Computed values

ordered Mg0.5Cd0.5S (space group P3m1) / GGA-PBEsol / calculated band gap 2.01 eV
Li3AlGa2S6 (space group C2), 2D slab, 2 layers thick / HSE06@PBE / ionization energy 7.50 eV
Ga2AlAs3(11-20) surface (space group P3m1), 6.0 Å thick layer / r²SCAN / ionization energy 5.40 eV
Ga2BAs3 (space group P3m1), neutral B monovacancy, 24-site supercell, all Δμ = 0 relative to the elemental phases / rSCAN (remark: doubtful: it includes the strain energy of another functional's geometry) / formation energy 0.73 eV
Sn (tin) (space group Imma) / AM05 / density of states within about 0.2 eV of the Fermi level 0.493 states/eV per atom / mean Fermi velocity 12.46 10⁵ m/s
AuAg3In2 (space group Pm) / r²SCAN / lattice constant a 5.206 Å / lattice constant b 4.852 Å / lattice constant c 5.224 Å / density 10.96 g/cm³ / mean distance to the nearest neighbour 2.923 Å / mean distance from Au to its 12 nearest neighbours 2.988 Å
ordered Ge0.8Si0.2 (space group P-1), neutral H interstitial, 30-atom simulation cell / GGA-PBE (remark: doubtful) / net spin moment of the cell 0.138 μB / largest spin moment on one atom 0.009 μB
HfO2 (space group P42/nmc), under +3% of biaxial strain in the (001) plane / HSE06@PBE / calculated widest gap near the Fermi level 6.003 eV / calculated gap between filled and empty levels 6.003 eV; vs measured: unstrained HfO2 (phase not stated): band gap 5.8 eV (approximate)
LiCuHf2Se5 (space group Cmcm) / GGA-PBE / density 6.391 g/cm³ / mean distance to the nearest neighbour 2.583 Å / lattice constant a 3.776 Å / lattice constant b 13.80 Å / lattice constant c 16.39 Å / mean distance from Li to its 6 nearest neighbours 2.836 Å
Tl2O (thallous oxide), neutral O monovacancy in a sheet, 36-atom simulation cell / r²SCAN / ionization energy 3.81 eV
PtSn4 (space group Ccce) / PET-OMat-S (machine-learned potential) / volume 24.8 Å³ per atom; vs measured: volume 23.39 Å³/atom (diffraction)
TaNbN2 (space group Imm2), (100) surface, 10.1 Å film / GGA-PBEsol / calculated band gap 0.00 eV